At the r2SCAN+rVV10 level, LiIO₃ (lithium iodate) in P6₃ shows a formation enthalpy of -1.05 eV per atom. As measured, it has a formation enthalpy of -120.31 kcal/mol (298 K).

At the DFT (r2SCAN) level, Li₂IrPd in Pmm2 shows a D_calc of 9.69 g/cm³, an energy above the convex hull of competing phases of 62 meV per atom, an E_coh of 3.88 eV per atom and an electronic DOS g(E_F) of 0.32 per eV per atom.

At the r2SCAN+rVV10 level, BiSe (bismuth monoselenide) in Fm-3m shows an average volume per atom of 28.3 Å3/atom. When it is measured, the volume is 26.87 Å³/atom (diffraction).

According to DFT (r2SCAN), Ba₂SrO₂ in Cmcm has a total magnetic moment per atom of 0.00 Bohr magnetons per atom.

At the hybrid DFT (HSE06) level, Ca₂(CN₂)F₂ in P2/m shows a calculated smallest direct band-gap energy E_g,dir of 5.53 eV and a D_calc of 2.51 g/cm³.

According to r2SCAN+rVV10, Ca(SCN)₂ (calcium thiocyanate) in C2/c has a total magnetic moment per atom of 0.00 Bohr magnetons per atom.

According to DFT (r2SCAN), Li7Lu3Ir2 in P4/mmm has an average volume per atom of 20.9 Å3/atom.

According to hybrid DFT (HSE06), HgF₂ (mercury difluoride) in P4/nmm has a calculated smallest direct band-gap energy E_g,dir of 3.22 eV.

At the hybrid DFT (HSE06) level, AlSiP in Imm2 shows a total magnetic moment per atom of 0.00 Bohr magnetons per atom.

According to DFT (r2SCAN), Cu5Al in P-62m has an average volume per atom of 11.8 Å3/atom.

At the DFT (r2SCAN) level, Cs₂Ag₂Cd in Immm shows a D_calc of 5.42 g/cm³, an energy above the convex hull of competing phases of 75 meV per atom, an E_coh of 1.60 eV per atom and an electronic DOS g(E_F) of 0.61 per eV per atom.

According to DFT (r2SCAN), CaAl₂N₂ in P6₃/mmc has a D_calc of 3.16 g/cm³ and an E_coh of 4.92 eV per atom.